Computed values

When Tl2Zn2O3 (thallium zinc oxide) (R32, #155) is calculated with r2SCAN+rVV10, the heat of formation is -1.1 eV/atom.
When SmCo2P2 (samarium cobalt phosphide) (I4/mmm, #139) is calculated with r2SCAN (remark: 4f moments left out; the magnetic order is undecided), the net magnetic moment μ is 0.3 μB per atom.
When LiYPtSn intermetallic (F-43m, #216) is calculated with r2SCAN, the mean atomic volume is 19 Å³/atom.
We ran r2SCAN on DyScNi4 (F-43m) and found that its calculated density is 8.68 g cm⁻³, its energy relative to competing phases is 8 meV per atom and its DOS(EF) is 0.49 per eV per atom.
We ran r2SCAN on a (0 0 1) slab of KIr2Ge2 (potassium iridium germanide) (I4/mmm, #139) (a different cut) and found that its surface energy per unit area is 0.5 J/m2.
We ran r2SCAN on Ba2NdCu3O6 (P4/mmm) and found that its heat of formation is -2.1 eV/atom.
When a (4 0 -1) slab of La4Sn3Sb8 (lanthanum tin antimonide) (C2/m, #12) is calculated with r2SCAN+rVV10, the WF is 4.2 eV.
When Cs3F2O6TlV2 (P-3m1, #164) is calculated with derived from HSE06, and from the study of self-trapping (r2SCAN, with the carrier's self-interaction removed), the calculated Eg − STH level depth is 2.25 eV.
When Ag10CdSb (silver cadmium antimonide) (C2/m, #12) is calculated with r2SCAN, the heat of formation is 0.0 eV/atom.
When F3OV(1 3 -1) (Cc, #9) is calculated with r2SCAN+rVV10, the surface energy per unit area is 0.2 J/m2.
We ran r2SCAN+rVV10 on Na3TaO4 (C2/c) and found that its calculated density is 5.52 g cm⁻³, its energy relative to competing phases is -103 meV per atom and its atomisation energy per atom is 5.44 eV/atom.
We ran r2SCAN on CsInMo2O8 (P-3m1) and found that its mean atomic volume is 20 Å³/atom.
We ran r2SCANh on YPtSb (F-43m) and found that its heat of formation is -1.4 eV/atom.
We ran PBEsol on ZrO2: monoclinic ZrO2 with 2 Cl and 1 F added, and 2 O removed, in charge state +1, structure 07a1d5 and found that its E − E_start is -2.05 eV.
We ran HSE (33% exact exchange) with PBEsol spin-orbit shift on GaSb:Zn ([Zn] = 10^19.05 cm⁻³, growth temperature 450 °C, anion share 0.4) and found that its acceptor level above the valence band maximum is 0.0106 eV.
When tetragonal BLiO2 is calculated with r2SCAN, the calculated bandgap energy is 8.1 eV. When BLiO2 (P21/c) is measured, the optical gap is 7.56 eV (vacuum-UV transmission cutoff).